Computed values

Task: estimate the HSE result for MgAcReO6 (P312).
Answer: calculated smallest valence-to-conduction band gap at the same k-point 3.195 eV and harmonic mean of the directional hole effective masses 2.083 m_0

Q: What does rMS-RPBEl give for an atomically thin sheet of scandium sesquisulfide (Sc2S3) (P-3m1) (number of layers: 3)?
A: The calculated smallest valence-to-conduction band gap at the same k-point is 2.644 eV.
As measured, bulk Sc2S3 (Fddd) has a band gap of 2.8 eV.

Q: What does HSE give for MgCd2O3 (100) (Cmc21) (thickness t = 15.8 Å)?
A: The calculated smallest valence-to-conduction band gap at the same k-point is 2.348 eV.

Task: estimate the HLE17 result for CsHSe (11-20) (R3m) (thickness t = 11.2 Å).
Answer: calculated smallest valence-to-conduction band gap at the same k-point 3.739 eV

Q: What does HISS give for Li2TlCl3 (010) (Immm) (thickness t = 12.8 Å)?
A: The calculated smallest valence-to-conduction band gap at the same k-point is 4.941 eV.

Q: What does HISS give for CoSb2-type rhodium diphosphide (100) (thickness t = 10.6 Å)?
A: The calculated smallest valence-to-conduction band gap at the same k-point is 0.425 eV.

Q: What does vdW-DF-cx give for C2N2H5Cl (Cmc21)?
A: The calculated smallest valence-to-conduction band gap at the same k-point is 5.042 eV.

Q: What does HSE give for AuGaTe3 (010) (P-1) (thickness t = 12.8 Å)?
A: The calculated smallest valence-to-conduction band gap at the same k-point is 0.402 eV.

Task: estimate the PBEsol+D3 result for chalcopyrite copper gallium selenide (110) (I-42d) (thickness t = 5.9 Å).
Answer: calculated smallest valence-to-conduction band gap at the same k-point 0.877 eV
As measured, bulk CuGaSe2 (chalcopyrite, I-42d) has a band gap of 1.67 eV (direct).

Q: What does HSE give for orthorhombic silver thiogallate (010) (thickness t = 11.9 Å)?
A: The calculated smallest valence-to-conduction band gap at the same k-point is 2.715 eV.
Experiment gives AgGaS2 (Pna21) a band gap of 2.7 eV (nanostructure, 295 K, optical absorption).

Task: estimate the r²SCAN result for the (010) surface of KNa2P (Pmmn) (16.0 Å film).
Answer: calculated smallest valence-to-conduction band gap at the same k-point 0.732 eV

Task: estimate the HSEsol+SOC result for the (100) surface of AgVF6 (C2/m) (7.8 Å film).
Answer: calculated smallest valence-to-conduction band gap at the same k-point 2.271 eV

Q: What does HISS give for a (11-20)-oriented surface of lead(II) telluride (PbTe) (P63/mmc) (thickness t = 11.2 Å)?
A: The calculated smallest valence-to-conduction band gap at the same k-point is 0.363 eV.
Experimentally, bulk PbTe (rocksalt, Fm-3m) has a smallest direct gap of 0.32 eV (300 K).

Q: What does HISS give for GeAs2Te4 (R-3m)?
A: The calculated smallest valence-to-conduction band gap at the same k-point is 0.623 eV and the harmonic mean of the directional hole effective masses is 0.177 m_0.

Q: What does optPBE-vdW give for ScAgSe2 (P212121)?
A: The calculated smallest valence-to-conduction band gap at the same k-point is 0.850 eV.

Task: estimate the r²SCAN+rVV10 result for an atomically thin sheet of In2PbF4 (I4/mmm) (number of layers: 3).
Answer: calculated smallest valence-to-conduction band gap at the same k-point 1.940 eV